[PBEsol] CsKSe [F-43m]: volume = 43.0 Å³/atom
[PBE] NiSb3 [Im-3], -1% biaxial strain in the (110) plane: volume = 24.5 Å³/atom
[r²SCAN] GdIn [Pm-3m]: volume = 27.2 Å³/atom; vs experimental value: volume = 28.09 Å³/atom (diffraction)
[PET-OMat-S (machine-learned potential)] NbCu [#166]: volume = 15.6 Å³/atom
[PBE] V₂O₅ (vanadia) [#139], at 4 GPa: volume = 15.1 Å³/atom; vs experimental value: V2O5 (Pmmn) at ambient pressure: volume = 12.91 Å³/atom (diffraction)
[PET-OMat-S (machine-learned potential)] MgZn3O4 [R3m], +3% uniaxial strain along [1-100]: volume = 12.5 Å³/atom
[r²SCAN] CsNaOs₄O₁₂ [#119]: volume = 14.3 Å³/atom
[MACE-MPA-0 (machine-learned potential)] Ta₆NbC₇ [#166]: volume = 11.2 Å³/atom
[PBEsol] rock-salt scandium phosphide, at 12 GPa: volume = 16.4 Å³/atom; vs experimental value: ScP (Fm-3m) at ambient pressure: volume = 18.74 Å³/atom (diffraction)
[PBE+U] AgNiSiO₄ [#19]: volume = 14.2 Å³/atom
[WC] ZnPtF₆ [#148]: volume = 12.3 Å³/atom; vs experimental value: volume = 12.37 Å³/atom (diffraction)
[MACE-MPA-0+D3(BJ) (machine-learned potential)] ScInO₃ [#161]: volume = 12.4 Å³/atom
[PBEsol] Na₃YF₆ (sodium hexafluoroyttrate) [#225]: volume = 16.1 Å³/atom
[CHGNet 0.3.0 (machine-learned potential)] NaY₂Zn₈In [#25]: volume = 19.5 Å³/atom
[SevenNet-0 (machine-learned potential)] TiO2(B) [C2/m]: volume = 12.2 Å³/atom; vs experimental value: TiO2 (P42/mnm): volume = 10.41 Å³/atom (diffraction)
[PBE+D3(BJ)] ordered SnS₀.₅Se₁.₅ [#156]: volume = 24.7 Å³/atom
[rev-vdW-DF2] NbOCl₃ (niobium(V) oxychloride) [#113], +3.6% uniaxial deformation along [100]: volume = 23.2 Å³/atom; vs experimental value: unstrained NbOCl3 (P-421m): volume = 23.43 Å³/atom (diffraction)
[LDA] Ti4CdSnC2 [P-6m2]: volume = 14.1 Å³/atom
[PET-OMAD-S (machine-learned potential)] B1 rubidium iodide, at 1.5 GPa: volume = 43.6 Å³/atom; vs experimental value: RbI (Fm-3m) at ambient pressure: volume = 49.21 Å³/atom (diffraction)
[PBEsol] ordered SnS₁.₂₅Se₀.₇₅ [#8]: volume = 24.3 Å³/atom
[PBEsol] rock-salt lead(II) telluride, (001) plane strained biaxially by +1%: volume = 34.1 Å³/atom; vs experimental value: unstrained PbTe (Fm-3m): volume = 33.73 Å³/atom (diffraction)
[SevenNet-l3i5 (machine-learned potential)] ordered In₀.₅Ga₀.₅N [#8]: volume = 13.8 Å³/atom
[PBE] MgZn2O3 [P3m1], -4.5% biaxial strain in the (10-10) plane: volume = 11.8 Å³/atom
[LDA] HfTe₂ (hafnium ditelluride) [#164], -4.5% uniaxial deformation along [1-100]: volume = 26.6 Å³/atom
[PET-OMAD-S (machine-learned potential)] wurtzite boron nitride, +2% uniaxial deformation along [1-100]: volume = 6.0 Å³/atom; vs experimental value: unstrained BN (F-43m): volume = 5.91 Å³/atom (diffraction)
[MACE-MPA-0 (machine-learned potential)] Li2Ni3SbO8 [R-3m], +3% biaxial strain in the (0001) plane: volume = 10.9 Å³/atom
[r²SCAN+rVV10] Li2TaNbO6 [C2/m]: volume = 11.7 Å³/atom
[SevenNet-l3i5 (machine-learned potential)] AlInO₃ [#167]: volume = 10.3 Å³/atom
[PET-OMat-S (machine-learned potential)] RuNi₂ [#225]: volume = 14.6 Å³/atom
[PBE] Fe [I4/mmm], -1.2% biaxial strain in the (110) plane: volume = 10.6 Å³/atom; vs experimental value: unstrained Fe (Im-3m): volume = 11.78 Å³/atom (diffraction)
[PBEsol] ordered Ga₀.₃₇₅Al₀.₆₂₅N [#156], P3m1 ordered phase, 12% dissimilar pairs: volume = 10.8 Å³/atom
[PW91] Co2Ir [I4/mmm], at 10 GPa: volume = 11.8 Å³/atom